formula	symmetry	system	method	average volume per atom [Å³/atom]	expt.
ordered Cs0.5Rb0.5SrI3	P4/mmm	at 4 GPa	DFT-PBEsol	42.5	-
CuCr2S4	Fd-3m	at 1.5 GPa	DFT-PBEsol	16.1	CuCr2S4 (Fd-3m) at ambient pressure: volume = 16.91 Å³/atom (diffraction)
Al2PBr	R-3m	at 1 GPa	DFT (LDA)	19.3	-
In2AlN3	P3m1	+1% biaxial strain in the (0001) plane	MACE-MPA-0+D3(BJ) (machine-learned potential)	14.1	-
Si2GeO6	C222	-	rigid-ion Morse (force field)	14.9	-
platinum monogermanide	R-3m	-	DFT (LDA)	20.3	PtGe (Pnma): volume = 16.14 Å³/atom (diffraction)
NbW2GeSi5	Cm	-	MACE-MPA-0 (machine-learned potential)	14.1	-
cubic cadmium monosulfide	F-43m	at 6 GPa	DFT (LDA)	22.1	CdS (F-43m) at ambient pressure: volume = 24.81 Å³/atom (diffraction)
cubic barium metatitanate	Pm-3m	+1% uniaxial strain along [001]	DFT-PBEsol	12.7	unstrained BaTiO3 (Pm-3m): volume = 12.86 Å³/atom (diffraction)
TiZrHfPb3O9	P3m1	+1% biaxial strain in the (0001) plane	PET-MAD-S 1.6 (machine-learned potential)	14.0	-
Al5CuCo	Cm	+0.5% biaxial strain in the (010) plane	EAM (force field)	15.3	-
wurtzite Si0.5Ge0.5	-	-	PET-MAD-S 1.6 (machine-learned potential)	21.4	-
Al2PAs	R3m	-	WC	22.0	-
SnHfGe2O8	Cmm2	+2.25% biaxial strain in the (001) plane	LAK	11.3	-
defect chalcopyrite zinc gallium sulfide	-	-	DFT-PBE	21.6	-
Ir6Pt	R-3m	-	PET-OMat-S (machine-learned potential)	14.7	-